DFT results

According to r2SCAN+D4, oxygen-site chlorine in monoclinic CaOF in No. 12 (1/8 substitution) has a substitutional energy of 1.67 eV.

At the r2SCAN+rVV10 level, iron-site lead in orthorhombic FeSn2 in No. 69 (1/12 substitution) (remark: doubtful: it includes the strain energy of another functional's geometry) shows a substitutional energy of 2.44 eV.

At the PBEsol+DMFT level, silicon-site palladium in trigonal Mg2SiO4 in No. 164 (1/6 substitution) shows a maximum PM-phase persistent d-shell moment of 0.000 μB and a maximum instantaneous local moment of a d shell of 1.105 μB.

According to DD-r2SCANH, Sb substituting for Mg in MgCu2SiS4 in Pmn21 (1 in 4) has a calculated largest energy gap near the Fermi level of 1.705 eV, a calculated HOMO-LUMO gap of 1.705 eV, a net spin magnetic moment per cell of 1 μB and a maximum atom-resolved spin moment of 0.347 μB. Measurements on undoped MgCu2SiS4 (orthorhombic, Pmn21) find a band gap of 3.2 eV.

According to TPSS, orthorhombic Mg4Zr4ZnCd in No. 65 has a near-Fermi-level density of states (DOS, window half-width ≈ 0.4 eV) of 0.818 states/eV per atom.

At the PBEsol level, the (010) facet of orthorhombic HfTa2C2 in No. 71 (film 8.6 angstroms in thickness) shows a surface energy γ of 2.44 J m-2.

According to LDA, hexagonal MgYAl in No. 194 has a calculated energy band gap of 0.00 eV.

At the r2SCAN level, gallium-site zinc in tetragonal CaRh2GaSi in No. 129 (1/6 substitution) shows a near-Fermi-level density of states (DOS, window half-width ≈ 0.4 eV) of 0.342 states/eV per atom.

At the HSE06 level, the (110) facet of tetragonal Mn4FePtNi4 in No. 83 (film 14.1 angstroms in thickness) shows a calculated energy band gap of 0.00 eV.

At the HISS level, carbon-site fluorine in Ti2AlC MAX phase (1/8 substitution) shows a near-Fermi-level density of states (DOS, window half-width ≈ 0.4 eV) of 0.330 states/eV per atom.

At the r2SCAN level, orthorhombic Cu3Ag2Zn in No. 65 shows a near-Fermi-level density of states (DOS, window half-width ≈ 0.4 eV) of 0.270 states/eV per atom.

According to N12, Sn substituting for Ca in CaGe2O5 in Pbam (1 in 4) (remark: doubtful: it includes the strain energy of another functional's geometry) has a substitutional energy of 5.07 eV.

At the PBEsol level, a neutral missing tantalum atom in orthorhombic MgTa2N4 in No. 63 (42-atom host supercell, chemical potentials taken from the elemental phases) (remark: doubtful) shows a defect formation energy of 11.72 eV.

According to HSE06, the (101) facet of tetragonal Sr4CaZn in No. 123 (film 11.5 angstroms in thickness) (remark: doubtful: it includes the strain energy of another functional's geometry) has a surface energy γ of 0.55 J m-2.

At the HSE06 level, a neutral Mo-on-Nb antisite in NbW2Mo5 in I4/mmm (32-atom cell, from the pure elements) (remark: doubtful: it includes the strain energy of another functional's geometry) shows a defect formation energy of 0.50 eV.

At the r2SCAN level, tetragonal Ag2ZnSiO4 in No. 82 shows a volume per atom of 12.9 Å3/atom. In experiments on Ag2ZnSiO4 (Pc), the volume is 12.98 Å³/atom (diffraction).

According to r2SCAN, cubic BaWO3 in No. 221 has a lattice constant a of 4.050 angstrom, a density of 9.230 g/cm3, a mean nearest-neighbour distance of 2.193 angstrom and an average bond length from W to its 6 closest atoms of 2.025 angstrom.

According to LDA, a neutral missing fluorine atom (site 3 of 3) in Ruddlesden-Popper K3Cu2F7 (24-atom host supercell, chemical potentials taken from the elemental phases) (remark: doubtful: it includes the strain energy of another functional's geometry) has a defect formation energy of 3.62 eV.

At the PBEsol level, the (100) facet of monoclinic Ag4In5 in No. 12 (film 5.0 angstroms in thickness) shows a near-Fermi-level density of states (DOS, window half-width ≈ 0.2 eV) of 0.441 states/eV per atom.

According to GFN1-xTB (tight binding), tetragonal GeC in No. 136 has a volume per atom of 13.1 Å3/atom.

At the DD-RSH-CAM level, monoclinic MgCd2Zn3O6 in No. 6 shows a calculated largest energy gap near the Fermi level of 2.826 eV and a calculated HOMO-LUMO gap of 2.826 eV.

According to HSE06, orthorhombic MgF2 in No. 60 has a calculated direct gap Eg,dir of 9.567 eV. Experimentally, MgF2 (P42/mnm) has an optical gap of 11.8 eV (single crystal).

According to PET-OMAD-S (machine-learned potential), a neutral zinc antisite on the silver site in rhombohedral Au4AgZn2Al in No. 166 (32-atom host supercell, chemical potentials taken from the elemental phases) has a defect formation energy of -0.27 eV.

According to r2SCAN, neutral oxygen at an interstitial site in rhombohedral Cd2SSe in No. 160 (cell size N_atoms = 48) has a calculated largest energy gap near the Fermi level of 0.998 eV and a calculated HOMO-LUMO gap of 0.998 eV.